Computed values

Crystal, Space group, experimental value, Theory, Result
PbSeO3, Cc, PbSeO3 (P21/m): volume 16.00 Å³/atom (diffraction), DFT (PBE), atomic volume 18.1 Å^3/atom
SrNiN, Pnma, -, r2SCAN+rVV10, magnetic moment 0.00 μB per atom
Ni9ZnAs2, I4/mmm, -, r2SCAN meta-GGA, ΔHf -0.11 eV/atom
Mg5SiAs2, I-4m2, -, HSE06 hybrid DFT, calculated bandgap 1.24 eV
AgMnBr4, P21/c, -, r2SCAN+U+rVV10, magnetic moment 0.00 μB per atom
ZrTaAs, I4/mmm, -, r2SCAN meta-GGA, magnetic moment 0.00 μB per atom
AgHgSI, Pmc21, -, HSE06 hybrid DFT, calculated bandgap 2.42 eV
Cs3FeO3, Amm2, -, r2SCAN+rVV10, atomic volume 24.2 Å^3/atom
NaSbS2, Pna21, "NaSbS2 (C2/c): optical gap 1.73 eV (at room temperature, by diffuse reflectance, on a powder)", HSE06+D3, calculated bandgap 1.53 eV
TiTaOs2, P4/mmm, -, DFT (PBE), atomic volume 15.5 Å^3/atom
InThF7, Pmmm, -, HSE06 hybrid DFT, ΔHf -3.55 eV/atom
Na5Au4O8F, C2/m, -, r2SCAN meta-GGA, magnetic moment 0.00 μB per atom
CrMoO4, P1, -, r2SCAN+U, magnetic moment 0.67 μB per atom
NiMnN, P4/mmm, -, r2SCAN+rVV10, maximum on-site magnetic moment 3.00 μB; μ0M 0.00 T; absolute value of the spin polarization at EF 0.0 %; energy of the lowest non-ferromagnetic order relative to the ferromagnetic state -131 meV per magnetic atom
CrF3, R-3c, "ordered moment 3 μB (for Cr, 4.2 K)", r2SCAN meta-GGA, maximum on-site magnetic moment 2.37 μB; μ0M 0.00 T; energy of the lowest non-ferromagnetic order relative to the ferromagnetic state -12.6 meV per magnetic atom
Cs2LuCl5, Cmcm, -, DFT (PBE), density 3.27 g cm⁻³; ΔE vs. competing phases 8 meV per atom; cohesive energy per atom 3.81 eV/atom